Simulation summary

- brookite TiO2, biaxially strained by -1.5% in the (100) plane: SevenNet-0 (machine-learned potential) volume 11 Å³/atom; vs experiment: unstrained TiO2 (Pbca): volume = 10.72 Å³/atom (diffraction)
- orthorhombic tridymite (SiO2) in C2221, biaxially strained by -2.4% in the (100) plane: HSE06@PBE (remark: doubtful: differences from other cells or methods may come from unequal k-meshes, smearings or other settings) calculated smallest direct gap 7.537 eV; vs experiment: unstrained SiO2 (P42/mnm): optical gap = 8.75 eV (single crystal, 290 K, optical absorption threshold)
- CsCl-type TlCa, under +1.12% shear between [001] and [110]: DFT-LDA density of states within about 0.2 eV of the Fermi level 0.472 states/eV per atom, mean Fermi velocity 8.993 10⁵ m/s, energy relative to the unstrained cell 0.401 meV/atom, shear stress 0.434 GPa
- NaBiPb2O6 in P4mm, on the lattice of NaBiZr2O6: r²SCAN mean electron mass 0.23 m_e
- ZrMnO3 in R3c: GGA-PBEsol (remark: not the ground state) density 5.384 g/cm³, mean distance to the nearest neighbour 2.055 Å, lattice constant a 5.373 Å, lattice constant c 14.37 Å, mean distance from the Zr site to its 6 nearest neighbours 2.107 Å
- GaZnYO4 in R3m: SevenNet-0 (machine-learned potential) volume 13 Å³/atom
- CoCdF4 in Cmmm, under +3% shear between [001] and [100]: GGA-PBE net moment 0.5 μB/atom
- ZnTe in P6422: PET-MAD-S 1.6 (machine-learned potential) energy relative to the zinc blende structure 164.7 meV/atom
- ordered Sn0.25Si0.75C in P-43m: GW (G₀W₀@PBE) calculated smallest direct gap 2.473 eV
- AlScIn2O6 in P4/mmm: MACE-MPA-0 (machine-learned potential) elastic constant C44 32.93 GPa, Poisson's ratio (Hill average) 0.329, longitudinal speed of sound in a polycrystal 6.089 km/s, transverse speed of sound in a polycrystal 3.073 km/s, elastic Debye temperature 448.9 K
- Ge3HfO8 in Immm, uniaxial strain ∥ [010]: -1.5%: PET-MAD-S 1.6 (machine-learned potential) volume 10 Å³/atom
- GaAl2Sb3 in P3m1: HSE06@PBE calculated smallest direct gap 0.943 eV
- Al3Mn6TaAs3 in P-6m2, under biaxial strain of -3.6% in the (0001) plane, other dimensions fixed: GGA-PBEsol density of states within about 0.4 eV of the Fermi level 0.839 states/eV per atom, spin polarisation near the Fermi level 23.21 %, largest spin moment on one atom 1.632 μB, energy relative to the unstrained cell 49.86 meV/atom, mean in-plane stress, positive in tension -16.66 GPa
- ordered Mg0.4Zn0.6O in C2/m, under +3% shear between [010] and [100]: GGA-PBE mean distance to the nearest neighbour 2.127 Å, shortest distance from Zn to its first shell of neighbours 2.139 Å, longest distance from Zn to its first shell of neighbours 2.203 Å
- SrAl2HfO6 in Imm2: GGA-PBEsol calculated smallest direct gap 3.996 eV
- Gd3LaO6 in P3m1: MACE-MPA-0 (machine-learned potential) (remark: without LO-TO splitting) top optical phonon 520 cm-1